DFT results

Q: What does DFT (PBE) give for monoclinic ordered Ge0.5Si0.5O2 (No. 9)?
A: The atomic volume is 16.1 Å³ per atom.

Task: estimate the LAK result for tetragonal LaTiO2Se (No. 123).
Answer: electronic density of states near the Fermi level (within about 0.2 eV) 0.384 states/eV per atom

Q: What does PBE+D3 give for rhombohedral Lu2AsBi (No. 166)?
A: The E_f is -1.13 eV atom⁻¹.

Q: What does DFT (PBEsol) give for rhombohedral gallium fluoride (remark: without LO-TO splitting)?
A: The highest phonon wavenumber at q = 0 (without LO–TO splitting) is 640 1/cm.

Q: What does DFT (PBE) give for KNaGeF6 (F-43m) (-1.5% biaxial strain in the (001) plane, other dimensions held)?
A: The average nearest-neighbor distance ⟨d_NN⟩ is 1.997 angstrom, the minimum distance from Na to its nearest neighbors is 2.254 angstrom and the first-shell Na bond distance (max.) is 2.311 angstrom.

Q: What does r2SCAN meta-GGA give for trigonal ordered Ga0.5Al0.5As0.5Sb0.5 (No. 156) (remark: doubtful: the gap is so narrow that the bands may be crossed or inverted)?
A: The calculated minimum direct band gap is 0.096 eV.

Q: What does PET-OMAD-S (machine-learned potential) give for CaY6Au (P-6m2)?
A: The lowest Γ-point phonon frequency excluding acoustic modes (imaginary reported as negative) is -72.88 1/cm.

Task: estimate the DFT (PBE) result for HfZr4Ti3Si8 (Pm).
Answer: atomic volume 16.7 Å³ per atom

In experiments on InN (P63mc), the volume is 15.39 Å³/atom (diffraction).
Task: estimate the r2SCAN+D4 result for InN (F-43m).
Answer: atomic volume 15.5 Å³ per atom

Q: What does DFT (PBEsol) give for rhombohedral CsBe2BO3F2 (No. 155) (remark: without LO-TO splitting)?
A: The highest phonon wavenumber at q = 0 (without LO–TO splitting) is 1283 1/cm.

Q: What does DFT (PBEsol) give for AuCdSn2 (P-3m1) (-1.5% biaxial strain in the (10-10) plane)?
A: The electronic density of states near the Fermi level (within about 0.2 eV) is 0.364 states/eV per atom, the elastic strain energy is 2.403 meV/atom and the average of the two in-plane principal stresses (tension taken as positive) is -1.095 GPa.

Task: estimate the BLYP result for a free-standing 2D crystal of ordered FeS0.5Te0.5 (in-plane uniaxial ε = +4.8%, ⊥ shortest lattice translation, other dimensions kept constant) (remark: doubtful).
Answer: elastic strain energy 40.80 meV/atom and σ_2D (uniaxial, tensile positive) 3.791 N/m

Q: What does DFT (PBE) give for cubic potassium niobate (KNbO3) (No. 221) (under uniaxial strain of -0.8% in the [111] direction)?
A: The elastic strain energy is 0.672 meV/atom and the uniaxial stress (tension positive) is -1.933 GPa.

Task: estimate the r2SCAN meta-GGA result for a free-standing 2D crystal of ZrSnSe4 (biaxial strain ε_∥ = +0.75%).
Answer: average nearest-neighbor distance ⟨d_NN⟩ 2.701 angstrom, out-of-plane distance between the outermost atoms 3.119 angstrom, minimum distance from Zr to its nearest neighbors 2.698 angstrom and first-shell Zr bond distance (max.) 2.759 angstrom

Task: estimate the PET-OMat-S (machine-learned potential) result for monoclinic ordered Sn0.5GeSi1.5N4 (No. 6) (under uniaxial strain of +1% in the [010] direction).
Answer: elastic strain energy 1.390 meV/atom and uniaxial stress (tension positive) 3.567 GPa

Q: What does DFT (PBE) give for rhombohedral PtCu3Al (No. 160)?
A: The ρ is 10.15 g cm⁻³, the average nearest-neighbor distance ⟨d_NN⟩ is 2.594 angstrom, the lattice constant a is 2.725 angstrom, the c is 31.51 angstrom and the Pt-site bond length averaged over the 12 nearest neighbours is 2.710 angstrom.

Task: estimate the PET-OMAD-S (machine-learned potential) result for trigonal GaAl2Sb2As (No. 156) (remark: without LO-TO splitting).
Answer: highest phonon wavenumber at q = 0 (without LO–TO splitting) 345 1/cm

Task: estimate the DFT (PBE) result for Cu3In2AlO6 (C2/m).
Answer: m_e* 0.52 m_0

Task: estimate the DFT (PBEsol) result for rhombohedral ordered CdIn1.5Ga0.5O4 (No. 166).
Answer: m_e* 0.16 m_0

Q: What does r2SCAN meta-GGA give for B8 aluminum arsenide?
A: The electronic density of states near the Fermi level (within about 0.2 eV) is 0.148 states/eV per atom and the energy relative to zinc blende is 323.7 meV/atom.

Task: estimate the DFT (PBEsol) result for Ruddlesden-Popper Sr2ZrO4 (No. 139) (external pressure of 4 GPa).
Answer: lattice constant a 4.065 angstrom, c 12.53 angstrom, ρ 5.302 g cm⁻³, average nearest-neighbor distance ⟨d_NN⟩ 2.136 angstrom, minimum distance from O to its nearest neighbors 2.033 angstrom and first-shell O bond distance (max.) 2.339 angstrom

Q: What does rev-vdW-DF2 give for BiSb3Se3Te3 (R3m) (at 1.5 GPa)?
A: The atomic volume is 29.2 Å³ per atom.

Task: estimate the vdW-DF-cx result for tetragonal ordered Mg0.6Cd0.4O (No. 139) ((100) in-plane biaxial strain of +1.2%).
Answer: calculated minimum direct band gap 1.845 eV

Q: What does DFT (PBEsol) give for tetragonal Li4Fe4As3Bi (No. 99) ((100)-layered antiferromagnetic order)?
A: The ρ is 6.207 g cm⁻³ and the average nearest-neighbor distance ⟨d_NN⟩ is 2.500 angstrom.